Calculated properties

Within PBEsol+SOC, cubic TaCo$_{2}$Ga [Fm-3m] ((001) biaxial strain, ε = -3.6%) is found to have a magnetization M of 0.31 Bohr magnetons per atom.
Within TM, cubic Mn$_{2}$FeSn [F-43m] is found to have a magnetization M of 1.93 Bohr magnetons per atom. In experiments on Mn2FeSn (alloy, P63/mmc), the saturation moment per atom is 1.045 μB (5 K, neutron powder diffraction).
Within HSE03, tetragonal FePt$_{2}$Ni [P4/mmm] ((001) biaxial strain, ε = +1%) is found to have a magnetization M of 1.42 Bohr magnetons per atom.
tetragonal MnFeZn$_{4}$ [P4/mmm] (uniaxial strain ε = -0.8% along [100]) was studied in LDA, where its magnetization M equals 0.83 Bohr magnetons per atom.
tetragonal LuCoPO [P4/nmm] ((001) biaxial strain, ε = -0.75%) was studied in rMS-RPBEl, where its magnetization M equals 0.12 Bohr magnetons per atom.
Within WC, Ruddlesden-Popper Sr$_{3}$Fe$_{2}$O$_{6}$ (sheared by +3% between the [001] and [110] axes) (remark: not the ground state) is found to have a magnetization M of 0.80 Bohr magnetons per atom.
Within PBEsol, cubic CrPt$_{3}$ [Pm-3m] (at the lattice parameters of CrAu$_{3}$) is found to have a magnetization M of 0.70 Bohr magnetons per atom. In the lab, unstrained CrPt3 (Cu3Au type, Pm-3m) shows a saturation moment per atom of 0.545 μB (0 K, ordered state).
Within r2SCAN, trigonal SrCr$_{2}$Sb$_{2}$ [P-3m1] is found to have a magnetization M of 1.60 Bohr magnetons per atom.
FeCo2Ga [Fm-3m] (-0.75% uniaxial strain along [111]) was studied in SCAN+rVV10, where its magnetization M equals 1.27 Bohr magnetons per atom. In the lab, unstrained FeCo2Ga (Fm-3m) shows a saturation moment per atom of 1.26 μB.
Within r2SCAN, orthorhombic Cu$_{2}$NiSiSe$_{4}$ [Fmm2] is found to have a magnetization M of 0.00 Bohr magnetons per atom.
MgV2Rh3 [P4/mmm] (on the lattice of MgTi2Rh3) was studied in PBEsol, where its magnetization M equals 0.38 Bohr magnetons per atom.
Within revTPSS, MnRh2Sn [I4/mmm] is found to have a magnetization M of 0.00 Bohr magnetons per atom. In experiments on MnRh2Sn (L2_1, Fm-3m), the saturation moment per atom is 0.775 μB.
Within r2SCAN, orthorhombic Co$_{3}$Pd [Immm] is found to have a magnetization M of 1.53 Bohr magnetons per atom.
Within LDA, cubic MnFeNiGa [F-43m] (at 2.5 GPa) is found to have a magnetization M of 1.00 Bohr magnetons per atom. In the lab, MnFeNiGa (F-43m) at ambient pressure shows a saturation moment per atom of 0.8625 μB (5 K, SQUID magnetometry).
Within TM, rhombohedral MgMoBr$_{6}$ [R-3] is found to have a magnetization M of 0.25 Bohr magnetons per atom.
orthorhombic TaCoIrAl [Pmmm] (at the lattice parameters of TaRuIrAl) was studied in PBEsol, where its magnetization M equals 0.23 Bohr magnetons per atom.